DFT results

[DFT (r2SCAN)] Hf4C3O in Cmmm: mean atomic volume = 12.3 Å³ per atom
[HSE12s] Nb4Pt in I4/m: mean atomic volume = 17.2 Å³ per atom
[PET-MAD-S 1.6 (machine-learned potential)] wurtzite GaN in #186, (112̄0) plane strained biaxially by +2%: mean atomic volume = 11.7 Å³ per atom [measured: unstrained GaN (P63mc): volume 11.52 Å³/atom (diffraction)]
[TM] hexagonal TiS in #187: mean atomic volume = 14.7 Å³ per atom [measured: TiS (R-3m): volume 14.86 Å³/atom (diffraction)]
[DFT-PBEsol] monoclinic PbSn₅Se₆ in #12: mean atomic volume = 26.6 Å³ per atom
[PET-MAD-S 1.6 (machine-learned potential)] zincite (ZnO), (101̄0) plane strained biaxially by +0.8%: mean atomic volume = 11.9 Å³ per atom [measured: unstrained ZnO (P63mc): volume 11.90 Å³/atom (293 K, diffraction)]
[optB88-vdW] trigonal Rh₃MgIn₂ in #164: mean atomic volume = 16.6 Å³ per atom
[BEEF-vdW] rhombohedral RbAlSe₂ in #166: mean atomic volume = 26.2 Å³ per atom
[WC] orthorhombic BaSnSSe in #25: mean atomic volume = 30.7 Å³ per atom
[DFT-PBEsol] trigonal SrSnV₂O₈ in #164, (112̄0) plane strained biaxially by -3%: mean atomic volume = 14.8 Å³ per atom
[PET-MAD-S 1.6 (machine-learned potential)] beta-Al₂TiO₅, (100) plane strained biaxially by +0.75%: mean atomic volume = 10.2 Å³ per atom
[DFT (r2SCAN)] monoclinic FePtNi₄ in #10: mean atomic volume = 11.7 Å³ per atom